Simulation summary

1. InTa7O19 (space group #188): HSE06 hybrid DFT mean atomic volume 12.2 A^3/atom
2. CaTiSiO5 (space group C2/c): HSE06 hybrid DFT mean atomic volume 11.5 A^3/atom; vs experiment: volume = 12.44 Å³/atom (diffraction)
3. CsSrLaNi6P6 (space group #129): r2SCAN meta-GGA mean atomic volume 18.0 A^3/atom
4. CsCuO2 (space group #141): r2SCAN+U mean atomic volume 22.2 A^3/atom; vs experiment: CsCuO2 (Cmcm): volume = 21.59 Å³/atom (diffraction)
5. thallium(I) orthovanadate (space group #217): r2SCAN meta-GGA mean atomic volume 19.1 A^3/atom
6. cupric oxide (space group #10): r2SCAN+U mean atomic volume 10.7 A^3/atom; vs experiment: CuO (C2/c): volume = 10.13 Å³/atom (diffraction)
7. CaGeN2 (space group #29): r2SCAN meta-GGA mean atomic volume 13.5 A^3/atom
8. Cu2VTe2 (space group #122): HSE06+D3 mean atomic volume 20.8 A^3/atom
9. SiBCP (space group R3m): r2SCAN meta-GGA mean atomic volume 11.2 A^3/atom
10. CdInPS (space group Pmn21): r2SCAN meta-GGA mean atomic volume 25.6 A^3/atom
11. HgBe5I12 (space group #23): r2SCAN meta-GGA mean atomic volume 39.7 A^3/atom
12. Nb2FeCoSnSb (space group #160): r2SCAN+rVV10 mean atomic volume 17.2 A^3/atom
13. silica (space group #91): r2SCAN meta-GGA mean atomic volume 14.3 A^3/atom; vs experiment: SiO2 (P3221): volume = 12.56 Å³/atom (diffraction)
14. B8 beryllium sulfide: HSE06 hybrid DFT mean atomic volume 12.2 A^3/atom
15. ScVC2 (space group Pnma): r2SCAN meta-GGA mean atomic volume 10.9 A^3/atom
16. RhH3 (space group #12): r2SCAN+rVV10 mean atomic volume 6.7 A^3/atom
17. BiMnTiO5 (space group #55): r2SCAN+U mean atomic volume 12.2 A^3/atom
18. K10Zn4Ge4Se3S14 (space group I-4m2): HSE06 hybrid DFT mean atomic volume 27.9 A^3/atom
19. Mg2Mn(CN2)3 (space group #193): r2SCAN meta-GGA mean atomic volume 11.0 A^3/atom
20. LiAsSe2 (space group P21/c): r2SCAN+rVV10 mean atomic volume 21.8 A^3/atom; vs experiment: LiAsSe2 (Cc): volume = 21.74 Å³/atom (100 K, diffraction)
21. NiIn2O4 (space group P4122): r2SCAN+U mean atomic volume 12.4 A^3/atom
22. arsenic telluride (space group #14): r2SCAN+rVV10 mean atomic volume 30.9 A^3/atom; vs experiment: As2Te3 (C2/m): volume = 28.45 Å³/atom (diffraction)
23. Zn2BeO3 (space group #44): r2SCAN+rVV10 mean atomic volume 9.9 A^3/atom
24. zinc iodate (space group #4): r2SCAN+rVV10 mean atomic volume 14.2 A^3/atom
25. ZnBiSb (space group P41212): r2SCAN+rVV10 mean atomic volume 32.6 A^3/atom
26. TaRu3C (space group Pm-3m): revTPSS mean atomic volume 12.9 A^3/atom
27. Ni2MnO3 (space group P-3m1): r2SCAN meta-GGA mean atomic volume 9.5 A^3/atom
28. LaAlF6 (space group #166): r2SCAN meta-GGA mean atomic volume 11.5 A^3/atom
29. NbBSe (space group P-3m1): r2SCAN meta-GGA mean atomic volume 15.8 A^3/atom
30. SrRu2H6 (space group #62): HSE06 hybrid DFT mean atomic volume 8.8 A^3/atom
31. Bi2Hg4TaO2F8 (space group #7): r2SCAN+rVV10 mean atomic volume 16.9 A^3/atom
32. SmPd5Ag2 (space group #139): r2SCAN meta-GGA mean atomic volume 16.9 A^3/atom